First-principles data

## CdMn4Se8 (F-43m), temperature: 300
Boltzmann equation in r2SCAN results
remark: without scattering by electrons or spins; metallic, and in good metals electrons carry most of the heat; the lattice part leaves out scattering by electrons, so may be too high
mean lattice thermal conductivity at 300 K by the Boltzmann equation in r2SCAN: 2.63 W/(m K)
lattice thermal conductivity in its worst direction at 300 K by the Boltzmann equation in r2SCAN: 2.63 W/(m K)
ratio of the best direction's lattice thermal conductivity to the worst's at 300 K by the Boltzmann equation in r2SCAN: 1.00

## chalcopyrite CdSiAs2
derived from AMSET without the carriers' screening of phonons (r2SCAN's bands fitted to HSE06's, with spin-orbit coupling), and from the phonons' Boltzmann equation (r2SCAN) results
peak figure of merit with holes at 600 K for the lattice scaled from 300 K: 0.296

## coloradoite (HgTe), (110) surface
DFT-PBEsol results
surface energy: 0.18 J/m2

## tetragonal In2SbP (#122)
DFT-HSE06 results
calculated least direct gap: 0.75 eV

## monoclinic CaV3O8 (#11)
r2SCAN+U results
remark: without LO-TO splitting
top optical phonon: 963 cm-1

## hexagonal Mg7Sn (#187)
DFT-r2SCAN results
bulk modulus: 43 GPa

## Y6C2N (C2/m)
DFT-r2SCAN results
density: 4.71 g/cm³
energy above competing phases: 21 meV/atom
cohesive energy: 5.67 eV/atom
states at Fermi level: 0.56 per eV per atom

## tetragonal Ba10Bi4O3 (#139)
DFT-r2SCAN results
net moment: 0.00 μB/atom

## tetragonal MgHg4Te5 (#119), temperature: 300
DFT-HSE06 results
share of the heat-carrying phonons' scattering that is by four-phonon collisions at 300 K by the Boltzmann equation in HSE06: 37.8 %
free path beyond which half of the heat is carried at 300 K by the Boltzmann equation in HSE06: 52.2 nm

## beta-MgMoO4 (#12)
DFT-HSE06 results
calculated least direct gap: 5.43 eV
calculated band gap with spin-orbit coupling: 5.39 eV
density: 3.79 g/cm³
energy above competing phases: -27 meV/atom
experimental value: optical gap 4.97 eV (the energy at which the edge's Urbach tails converge, from 100 to 500 K, by optical absorption, on a single crystal), band gap 4.97 eV (single crystal, optical absorption edge)

## orthorhombic SiTe (010) surface (#36)
r2SCAN+rVV10 results
surface energy: 0.16 J/m2

## B19 AuCd (#51)
DFT-r2SCAN results
energy of formation: -0.21 eV/atom
experimental value: AuCd (phase not stated): formation enthalpy -9.28 kcal/mol (298.15 K)